With r2SCAN, we obtain for Pr<sub>2</sub>Fe<sub>2</sub>O<sub>3</sub>Se<sub>2</sub> (I4/mmm) a D<sub>calc</sub> of 6.48 g cm⁻³ and an E<sub>hull</sub> (compound itself excluded from the hull) of 40 meV/atom.

With r²SCAN+rVV10, we obtain for Ta<sub>5</sub>As<sub>3</sub>Te<sub>4</sub> (R3m) an enthalpy of formation of -0.51 eV atom⁻¹.

Experiment gives MoN (P63mc) a volume of 10.01 Å³/atom (diffraction). Calculations on MoN (molybdenum mononitride) (P-6m2) with r2SCAN yield a volume of 10.0 Å³ per atom.

With PBE, we obtain for GeAs2O5 (I-4) a calculated minimum vertical gap between the valence and conduction bands of 3.93 eV.

With HSE06, we obtain for TiBAsO6 (P2) an enthalpy of formation of -2.20 eV atom⁻¹.

With r2SCAN, we obtain for Sr<sub>3</sub>Be<sub>2</sub>O<sub>5</sub> (P2<sub>1</sub>/c) an enthalpy of formation of -2.98 eV atom⁻¹.

With r2SCAN, we obtain for Lu<sub>2</sub>O<sub>2</sub>(SO<sub>3</sub>) (P-1) a calculated bandgap of 5.19 eV.

Calculations on Na<sub>2</sub>HgO<sub>2</sub> (I4/mmm) with r2SCAN yield an enthalpy of formation of -1.22 eV atom⁻¹.

Calculations on CaMgMnBi<sub>2</sub> (P-3m1) with r2SCAN yield a μ_0M (r2SCAN) of 0.00 T.

Calculations on Lu<sub>2</sub>HfH<sub>2</sub>O<sub>4</sub> (Imm2) with r2SCAN yield an enthalpy of formation of -2.86 eV atom⁻¹.

With r²SCAN+rVV10, we obtain for CaBe(BH<sub>4</sub>)<sub>4</sub> (P-4) a net magnetization of 0.00 μB per atom.

Calculations on Nb<sub>2</sub>N (diniobium nitride) (I4<sub>1</sub>/amd) with r2SCAN yield a bulk modulus K of 250 GPa.